Computed values

crystal  symmetry  case  method  remark  result  experiment
cubic CHfN3Nb3  #221  -  DFT (PBEsol)  -  D(E) averaged from about 0.2 eV below to about 0.2 eV above E_F 0.457 states/eV per atom; G_VRH 169.7 GPa; isotropic Young's modulus in the Voigt–Reuss–Hill (VRH) scheme 432.1 GPa; elastic stiffness c11 666.1 GPa; elastic stiffness c12 143.9 GPa; elastic stiffness c44 126.3 GPa  -
tetragonal intermetallic MoCu2Al  #99  -  hybrid DFT (HSE06)  -  D(E) averaged from about 0.2 eV below to about 0.2 eV above E_F 0.329 states/eV per atom; mean magnitude of the group velocity on the Fermi surface 5.902 10⁵ m/s  -
orthorhombic intermetallic Ta3NbRh4In2  #38  +1.6% (010) biaxial strain  DFT (PBEsol)  -  D(E) averaged from about 0.2 eV below to about 0.2 eV above E_F 0.794 states/eV per atom; E_strain 6.584 meV per atom; mean in-plane stress (negative in compression) 3.985 GPa  -
rhombohedral MgHfAs2 (magnesium hafnium arsenide)  #166  -  hybrid DFT (HSE06)  -  D(E) averaged from about 0.2 eV below to about 0.2 eV above E_F 0.115 states/eV per atom  -
trigonal intermetallic Pt3Ag2  #164  -  hybrid DFT (HSE06)  -  D(E) averaged from about 0.2 eV below to about 0.2 eV above E_F 0.469 states/eV per atom  -
trigonal intermetallic SrCaAu2Ga2  #164  -  DFT (r2SCAN)  -  D(E) averaged from about 0.2 eV below to about 0.2 eV above E_F 0.526 states/eV per atom; ħω_p (directional average) 5.015 eV; Drude ħω_p (ab-plane component) 5.600 eV; unscreened plasma frequency along c 3.567 eV; direction-averaged resistivity scaling figure of merit (ρ_0λ) 14.44 10⁻¹⁶ Ω m²; in-plane ρλ product 12.05 10⁻¹⁶ Ω m²  -
Li2MgZn  Fm-3m  -  vdW-DF-cx  -  D(E) averaged from about 0.2 eV below to about 0.2 eV above E_F 0.345 states/eV per atom; mean magnitude of the group velocity on the Fermi surface 9.663 10⁵ m/s; G_VRH 23.79 GPa; isotropic Young's modulus in the Voigt–Reuss–Hill (VRH) scheme 59.70 GPa; elastic stiffness c11 51.94 GPa; elastic stiffness c12 34.84 GPa  -
Nb5Cu  Cmmm  on the lattice of V5Cu  rev-vdW-DF2  -  D(E) averaged from about 0.2 eV below to about 0.2 eV above E_F 0.772 states/eV per atom  -
Heusler Au2HfIn  -  -  PBEsol+SOC  -  D(E) averaged from about 0.2 eV below to about 0.2 eV above E_F 0.327 states/eV per atom  -
Sc2PdAu  P4/mmm  -  hybrid DFT (HSE06)  -  D(E) averaged from about 0.2 eV below to about 0.2 eV above E_F 0.513 states/eV per atom; mean magnitude of the group velocity on the Fermi surface 7.100 10⁵ m/s; G_VRH 42.64 GPa; isotropic Young's modulus in the Voigt–Reuss–Hill (VRH) scheme 113.9 GPa; elastic stiffness c11 172.8 GPa; elastic stiffness c12 82.76 GPa  -
cubic intermetallic VNb3  #225  -  TPSS  -  D(E) averaged from about 0.2 eV below to about 0.2 eV above E_F 1.567 states/eV per atom; mean magnitude of the group velocity on the Fermi surface 4.443 10⁵ m/s  -
hexagonal AsCTi2  #194  -  hybrid DFT (HSE06)  -  D(E) averaged from about 0.2 eV below to about 0.2 eV above E_F 0.507 states/eV per atom  -
hexagonal NbV2B6 (niobium vanadium boride)  #191  -  DFT (r2SCAN)  -  D(E) averaged from about 0.2 eV below to about 0.2 eV above E_F 0.401 states/eV per atom  -
trigonal intermetallic Pt2CuGa2  #164  -  SCAN  -  D(E) averaged from about 0.2 eV below to about 0.2 eV above E_F 0.360 states/eV per atom  -
hexagonal LaZnSi (lanthanum zinc silicide)  #194  -  DFT (PBEsol)  -  D(E) averaged from about 0.2 eV below to about 0.2 eV above E_F 0.757 states/eV per atom; G_VRH 61.26 GPa; isotropic Young's modulus in the Voigt–Reuss–Hill (VRH) scheme 147.9 GPa; elastic stiffness c11 181.9 GPa; elastic stiffness c12 44.89 GPa; elastic stiffness c13 48.38 GPa  -
hexagonal HgScAu2Si2 (mercury scandium gold silicide)  #187  +1.5% (0001) biaxial strain  DFT-LDA  -  D(E) averaged from about 0.2 eV below to about 0.2 eV above E_F 0.313 states/eV per atom; mean in-plane stress (negative in compression) 2.854 GPa  -
cubic intermetallic ZrZnGa  #216  constrained to the ZrCuGa lattice  DFT (PBEsol)  -  D(E) averaged from about 0.2 eV below to about 0.2 eV above E_F 0.494 states/eV per atom; mean magnitude of the group velocity on the Fermi surface 5.132 10⁵ m/s; ħω_p (directional average) 4.533 eV; direction-averaged resistivity scaling figure of merit (ρ_0λ) 12.69 10⁻¹⁶ Ω m²  -
orthorhombic intermetallic Mg2CuAl  #38  -  BLYP  -  D(E) averaged from about 0.2 eV below to about 0.2 eV above E_F 0.326 states/eV per atom; mean magnitude of the group velocity on the Fermi surface 8.909 10⁵ m/s  -
tetragonal AsIn2N  #123  -  DFT-LDA  -  D(E) averaged from about 0.2 eV below to about 0.2 eV above E_F 0.442 states/eV per atom; mean magnitude of the group velocity on the Fermi surface 5.573 10⁵ m/s  -
tetragonal ruthenium(IV) oxide  #136  -  DFT (PBEsol)  -  D(E) averaged from about 0.2 eV below to about 0.2 eV above E_F 0.586 states/eV per atom; ħω_p (directional average) 3.624 eV; Drude ħω_p (ab-plane component) 3.606 eV; unscreened plasma frequency along c 3.659 eV; direction-averaged resistivity scaling figure of merit (ρ_0λ) 11.72 10⁻¹⁶ Ω m²; in-plane ρλ product 12.09 10⁻¹⁶ Ω m²  plasma energy = 5.22 eV (Drude term of Drude-Lorentz fit, bulk), plasma energy = 3.16 eV (in the basal plane, reflectivity)
Sn3S5Se  P3m1  -  rVV10+SOC  -  D(E) averaged from about 0.2 eV below to about 0.2 eV above E_F 0.077 states/eV per atom  -
hexagonal intermetallic TiAu2Ga  #194  constrained to the TiPt2Ga lattice  r2SCAN+SOC  -  D(E) averaged from about 0.2 eV below to about 0.2 eV above E_F 0.693 states/eV per atom  -
cubic intermetallic MgHfAu2  #225  constrained to the MgHfPd2 lattice  DFT (PBEsol)  -  D(E) averaged from about 0.2 eV below to about 0.2 eV above E_F 0.455 states/eV per atom; mean magnitude of the group velocity on the Fermi surface 6.806 10⁵ m/s  -
tetragonal WCrN (tungsten chromium nitride)  #129  -  HSE12s  -  D(E) averaged from about 0.2 eV below to about 0.2 eV above E_F 0.323 states/eV per atom; G_VRH 194.4 GPa; isotropic Young's modulus in the Voigt–Reuss–Hill (VRH) scheme 497.1 GPa; elastic stiffness c11 702.5 GPa; elastic stiffness c12 340.5 GPa; elastic stiffness c13 175.1 GPa  -
orthorhombic BeHgMnSe3 (beryllium mercury manganese selenide)  #44  -  DFT-LDA  not the ground state  D(E) averaged from about 0.2 eV below to about 0.2 eV above E_F 0.023 states/eV per atom; spin polarisation of the electronic states near the Fermi level 37.74 %; largest single-site spin moment (m_max) 4.122 Bohr magnetons  -
tetragonal intermetallic CrAg8  #139  -  hybrid DFT (HSE06)  -  D(E) averaged from about 0.2 eV below to about 0.2 eV above E_F 0.236 states/eV per atom; spin polarisation of the electronic states near the Fermi level -10.97 %; largest single-site spin moment (m_max) 4.281 Bohr magnetons  -
tetragonal Au2KSbSe4  #121  constrained to the KAg2SbSe4 lattice  DFT (r2SCAN)  -  D(E) averaged from about 0.2 eV below to about 0.2 eV above E_F 0.164 states/eV per atom  -
L1₂-ordered AgPt3  -  +1.6% uniaxial strain parallel to [001]  v2-sregTM  -  D(E) averaged from about 0.2 eV below to about 0.2 eV above E_F 0.920 states/eV per atom; mean magnitude of the group velocity on the Fermi surface 4.235 10⁵ m/s  -
NbFeCoSi  F-43m  -  PBEsol+SOC  -  D(E) averaged from about 0.2 eV below to about 0.2 eV above E_F 0.322 states/eV per atom; largest single-site spin moment (m_max) 1.094 Bohr magnetons; highest atom-resolved orbital moment m_L in absolute value 0.039 Bohr magnetons  -
tetragonal intermetallic ZrZnIn2  #123  -  DFT (PBEsol)  -  D(E) averaged from about 0.2 eV below to about 0.2 eV above E_F 0.261 states/eV per atom; mean magnitude of the group velocity on the Fermi surface 8.387 10⁵ m/s; G_VRH 56.12 GPa; isotropic Young's modulus in the Voigt–Reuss–Hill (VRH) scheme 141.0 GPa; elastic stiffness c11 163.9 GPa; elastic stiffness c12 58.44 GPa  -
hexagonal intermetallic TiCu2  #191  -  DFT (r2SCAN)  -  D(E) averaged from about 0.2 eV below to about 0.2 eV above E_F 0.652 states/eV per atom; mean magnitude of the group velocity on the Fermi surface 4.335 10⁵ m/s; ħω_p (directional average) 5.203 eV; Drude ħω_p (ab-plane component) 4.626 eV; unscreened plasma frequency along c 6.197 eV; direction-averaged resistivity scaling figure of merit (ρ_0λ) 8.690 10⁻¹⁶ Ω m²  -
hexagonal close-packed iridium  -  +1.2% (11-20) biaxial strain  optB88-vdW  -  D(E) averaged from about 0.2 eV below to about 0.2 eV above E_F 1.292 states/eV per atom; mean magnitude of the group velocity on the Fermi surface 5.012 10⁵ m/s; E_strain 8.019 meV per atom; mean in-plane stress (negative in compression) 6.927 GPa  -